Formula, Symmetry, System, experimental value, Theory, Remark, Result
NbMoS4, P-3m1, "As substituting for S (site 4 of 4), 4.17% As substitution", -, DFT (LDA), doubtful, average DOS within approximately ±0.4 eV of the Fermi level 0.450 states/eV per atom
ZnGeNAs, P3m1, "neutral N vacancy, supercell size: 36 atoms", -, DFT-PBE, -, mean outward displacement of first-shell atoms from the defect site -0.474 Å; largest atomic shift in the host crystal 0.618 Å
LaCuOSe, P4/nmm, -, volume 18.19 Å³/atom (diffraction), vdW-DF-C09, -, volume 18 Å³/atom
SrCa3Al6O13, R3m, -, -, PBE0@PBE, -, calculated energy gap 6.1 eV
Janus PtSSe, -, "two-dimensional crystal, thickness 1 layer", -, PBE+D3(BJ), doubtful, valence band maximum below the vacuum level 6.3 eV
ordered W0.5Mo0.5Ru3, P-6m2, "neutral N in an interstitial position, supercell size: 24 atoms", -, rev-vdW-DF2, -, average DOS within approximately ±0.4 eV of the Fermi level 0.758 states/eV per atom
SnSi2CGe2, P3m1, "Al substituting for Sn, 1 in 4", -, DFT (LDA), doubtful, substitution energy -0.8 eV
PbCdSnTe3, P3m1, "(11-20) surface, 4.4 Å film", -, DFT-r2SCAN, -, nearest-neighbor distance averaged over all atoms 2.909 Å; distance between the top and bottom atomic planes of the slab 2.631 Å; smallest interatomic separation 2.854 Å
PbMoO4, C2/c, "neutral Pb vacancy, supercell size: 24 atoms", -, HSE06@PBE, -, calculated largest spacing between adjacent energy levels near the Fermi level 2.237 eV; calculated E_gap (HOMO-LUMO) 1.292 eV
TiO2(B), -, "(110) face, 7.1-Å-thick slab", TiO2 (P42/mnm): ionisation energy 8.2 eV ((110) face), DFT-PBEsol, -, valence band maximum below the vacuum level 7.4 eV
MnB2, P6/mmm, -, "ordered moment 2.6 μB (powder, for Mn, neutron diffraction)", vdW-DF-cx, -, average DOS within approximately ±0.4 eV of the Fermi level 0.275 states/eV per atom; highest spin moment of any atom 2.175 μ_B
ordered Mg0.5Zn0.5O, Pmma, "In substituting for Zn, 1 in every 8 substituted", -, optB88-vdW, doubtful: it includes the strain energy of another functional's geometry, substitution energy 1.8 eV
ordered W0.5Mo0.5O3, Pmn21, -, -, rVV10, -, enthalpy of formation -2.2 eV per atom
InGa2AlP4 (010), Cm, 9.8-Å-thick slab, -, DFT-PBEsol, -, surface energy 0.7 J/m2
In3Ga3PAs5, Pmm2, "neutral As vacancy (site 1 of 3), supercell size: 24 atoms", -, DFT-HSE06, doubtful, net μ_spin per cell 0.500 μ_B; highest spin moment of any atom 0.074 μ_B
KTiSe2 (11-20), R3m, 3.7-Å-thick slab, -, DFT-PBEsol, -, magnetization M 0.2 Bohr magnetons per atom
NiCu2, C2/m, -, -, DFT-PBE, -, "lattice constant a 11.04 Å; unit-cell parameter b 2.534 Å; lattice parameter c 5.088 Å; density 8.914 g/cm3; nearest-neighbor distance averaged over all atoms 2.514 Å; ∠(a, c) of the conventional cell 103.5 °"
PbMgSe2 (11-20), R-3m, 6.1-Å-thick slab, -, PET-OMat-S (machine-learned potential), -, surface energy 0.5 J/m2
ordered Mg0.5Zn0.5Se, P3m1, -, -, PET-MAD-S 1.6 (machine-learned potential), -, isotropic shear modulus μ (Hill approximation) 21.55 GPa; Young's modulus E in the Hill approximation 56.88 GPa; elastic stiffness coefficient c11 83.06 GPa; elastic stiffness coefficient c12 38.87 GPa; elastic stiffness coefficient c13 33.31 GPa; elastic stiffness coefficient c33 97.22 GPa
1T-HfS2, P-3m1, -, "a = 3.623 Å, density 6.03 g/cm³ (hexagonal, theoretical density)", PBE+D3(BJ), -, lattice constant a 3.606 Å; lattice parameter c 5.768 Å; density 6.204 g/cm3; nearest-neighbor distance averaged over all atoms 2.541 Å; mean interatomic distance between sulfur and its 3 nearest neighbouring atoms 2.541 Å
NiAgAl2, R3m, -, -, EAM (force field), doubtful: it relaxed to a cell whose proportions differ from the given one's by over 8%; without LO-TO splitting, highest phonon wavenumber at q = 0 (without LO–TO splitting) 287 cm⁻¹
TaCo2Ag (110), Fm-3m, 8.5-Å-thick slab, -, DFT-PBE, -, average DOS within approximately ±0.2 eV of the Fermi level 0.858 states/eV per atom
Cs2PtC2 (11-20), P-3m1, 11.2-Å-thick slab, -, DFT-r2SCAN, -, EA 0.7 eV
A7 Sb, -, "substitutional Ge dopant, 3.12% Ge substitution", -, vdW-DF-cx, doubtful, average DOS within approximately ±0.4 eV of the Fermi level 0.202 states/eV per atom